1. trigonal NiGe4 (space group No. 152): SevenNet-l3i5 (machine-learned potential) G_VRH 19.22 GPa, isotropic Young's modulus in the Voigt–Reuss–Hill (VRH) scheme 53.61 GPa, elastic stiffness coefficient c11 106.1 GPa, elastic stiffness coefficient c12 67.87 GPa, elastic stiffness coefficient c13 74.31 GPa, elastic stiffness coefficient c33 125.0 GPa
2. tetragonal Cd2GeSe4 (space group No. 121): HSE06 hybrid DFT calculated electronic band gap 2.3 eV
3. orthorhombic Ga2AlAs3 (space group No. 36): DFT (PBEsol) mean atomic volume 23 Å3/atom
4. tetragonal Hf2GeSi2 (space group No. 127): DFT (PBEsol) mean density of states in a window of roughly ±0.2 eV centred on EF 0.676 states/eV per atom
5. trigonal Sn3Si5C8 (space group No. 156), at p = 0.5 GPa: HSE06 hybrid DFT calculated electronic band gap 0.0 eV
6. tetragonal Cu2NiSn (space group No. 123): LDA+SOC mean density of states in a window of roughly ±0.2 eV centred on EF 0.443 states/eV per atom
7. Cs3NaAu2Sb2 (space group Pm): r2SCAN meta-GGA electron effective mass m* 0.47 m_e
8. rhombohedral bismuthyl fluoride (space group No. 166), +1.5% shear deformation between [1-100] and [0001]: r2SCAN+D4 (remark: doubtful) reciprocal of the direction-averaged inverse hole effective mass 1.672 m_e
9. orthorhombic Au2SnS2Se (space group No. 36): r2SCAN meta-GGA mean atomic volume 27 Å3/atom
10. monoclinic C7H4BrNS (space group No. 4), at p = 4.5 GPa: HSE06+D3 electron effective mass m* 1.42 m_e
11. Mg5S2SeTe2 (space group Cm): PET-OMAD-S (machine-learned potential) mean atomic volume 27 Å3/atom
12. CaMn2N3 (space group Cmcm): PET-OMat-S (machine-learned potential) ΔEf -0.5 eV atom⁻¹
13. La2NiAuGe4 (space group Amm2): DFT (PBEsol) mean atomic volume 20 Å3/atom
14. trigonal CoAgSn2 (space group No. 164): DFT (PBEsol) (remark: without LO-TO splitting) ω_max(Γ) 227 1/cm
15. MoAs2 (space group Cmc21), at 3 GPa: r2SCAN meta-GGA mean atomic volume 17 Å3/atom; vs observed: MoAs2 (C2) at ambient pressure: volume = 16.77 Å³/atom (diffraction)
16. monoclinic SeOCl2 (space group No. 11): r2SCAN+rVV10 median of the optical transition energies 6.571 eV
17. rhombohedral Zn2SbTi3O8 (space group No. 166), -1% (10-10) biaxial strain: GAM mean density of states in a window of roughly ±0.4 eV centred on EF 0.384 states/eV per atom
18. TaIrCo6 (space group P4/mmm): DFT (PBEsol) net magnetization 0.5 μ_B/atom
19. cubic Au3AsSe4 (space group No. 215): DFT (PBEsol) B0 70 GPa
20. KBiSTe (space group R3m): SevenNet-0 (machine-learned potential) ΔEf -0.7 eV atom⁻¹
21. monoclinic Cd2Al2SiGeO8F2 (space group No. 5), under uniaxial strain of -2.4% in the [010] direction: r2SCAN meta-GGA mean atomic volume 11 Å3/atom
22. Hf3ZrO8 (space group Amm2): HSE06 hybrid DFT calculated minimum direct energy gap 6.174 eV
23. orthorhombic Nb3W2Mo3 (space group No. 71): DFT-LDA calculated electronic band gap 0.0 eV
24. orthorhombic dicopper telluride (space group No. 63): HSE06+D3(BJ) (remark: doubtful: it relaxed to a cell whose proportions differ from the given one's by over 8%) mean density of states in a window of roughly ±0.2 eV centred on EF 0.256 states/eV per atom
25. tetragonal Ta5Nb3Mn4In4 (space group No. 107): vdW-DF2 calculated electronic band gap 0.0 eV
26. monoclinic RbUO3Cl (space group No. 11), under uniaxial strain of +3% in the [100] direction: DFT (PBEsol) calculated minimum direct energy gap 1.828 eV
27. TaNiGe (space group P-62m): SevenNet-0 (machine-learned potential) frequency of the lowest Γ-point optical mode (negative values denote imaginary frequencies) 54.03 1/cm
28. rhombohedral Cd5Zn2S6Se (space group No. 160), under uniaxial strain of -3% in the [0001] direction: Stillinger-Weber (force field) mean atomic volume 23 Å3/atom
29. orthorhombic PtPd2Ga (space group No. 69): r2SCAN meta-GGA mean atomic volume 15 Å3/atom
30. tetragonal Mg6SnSiO2 (space group No. 123): SevenNet-l3i5 (machine-learned potential) ΔEf -1.0 eV atom⁻¹
31. hexagonal niobium(IV) oxide (space group No. 194): rev-vdW-DF2 ΔEf -2.5 eV atom⁻¹; vs observed: NbO2 (I): formation enthalpy = -794.96 kJ/mol (single crystal, 298.15 K, oxygen bomb calorimetry)
32. monoclinic TiTa2SnS8 (space group No. 10), in the TiTa2VS8 lattice: r2SCAN+D3(BJ)-ATM mean density of states in a window of roughly ±0.4 eV centred on EF 0.371 states/eV per atom